Calculated properties

Crystal; Space group; System; Theory; Result; expt.
cubic BaF2; Fm-3m; -; HSE06 hybrid DFT; theoretical VBM–CBM gap 8.76 eV; band gap = 10.6 eV (probably a direct gap, at 298 K, by two-photon absorption)
FeGe2; Fm-3m; (311)-oriented surface; r2SCAN meta-GGA; specific surface energy 0.81 J/m2; -